Calculated properties

Q: What does r²SCAN+rVV10 give for Ba$_2$MgMoO$_6$ (space group R-3m)?
A: The total magnetic moment per atom is 0.00 μB/atom.

Q: What does r²SCAN+U give for KCr$_2$F$_6$ (space group Fdd2)?
A: The volume is 15.8 A^3/atom.

Task: estimate the PBE result for Li$_2$W$_3$O$_{10}$ (space group C2).
Answer: E$_{form}$ -2.12 eV per atom

Q: What does r2SCAN give for RbCu$_4$TeS$_2$ (space group P4/mmm)?
A: The total magnetic moment per atom is 0.00 μB/atom.

Q: What does r²SCAN+rVV10 give for RbTlBr4 (space group I41/a)?
A: The bulk modulus K is 14 GPa.

Q: What does the free ion's multiplets give for CaEu3Se4 (space group Cmmm)?
A: The μ$_{eff}$ (free f ion, 300 K) is 7.9 Bohr magnetons.

Q: What does r2SCAN give for LaMn4Al8 (space group I4/mmm)?
A: The maximum local magnetic moment is 2.96 Bohr magnetons, the magnetization is 0.00 T, the absolute value of the spin polarization at E$_F$ is 0.0 % and the E(lowest non-FM order) − E(FM) is -10 meV per magnetic atom.

Experiment gives FeS (P-62c) a volume of 15.10 Å³/atom (diffraction).
Q: What does r2SCAN give for FeS (space group I-4m2)?
A: The volume is 18.8 A^3/atom.

Q: What does r²SCAN+rVV10 give for PbCuF4 (space group C2/c)?
A: The volume is 13.9 A^3/atom.

Task: estimate the r²SCAN+rVV10 result for CsMn$_4$SbP$_2$ (space group P4mm).
Answer: total magnetic moment per atom 0.00 μB/atom

Q: What does r²SCAN+rVV10 give for HgZnGeSe$_4$ (space group I-4)?
A: The total magnetic moment per atom is 0.00 μB/atom.

Task: estimate the HSE06 result for Rb$_3$KAu$_2$Sb$_2$ (space group Pm).
Answer: calculated smallest direct gap 1.60 eV

Task: estimate the r²SCAN+rVV10 result for KMn$_2$PTe (space group I4mm).
Answer: total magnetic moment per atom 0.00 μB/atom

Task: estimate the r2SCAN result for Eu$_2$Lu$_4$Al$_5$ (space group I4/mmm).
Answer: volume 23.9 A^3/atom

Q: What does HSE06 give for half-Heusler NbFeBi (space group F-43m)?
A: The calculated smallest direct gap is 2.30 eV.

Q: What does r²SCANh give for BeClF (space group Cc)?
A: The calculated smallest direct gap is 8.12 eV, the density ρ is 1.95 g cm⁻³ and the energy above the convex hull of competing phases is 33 meV per atom.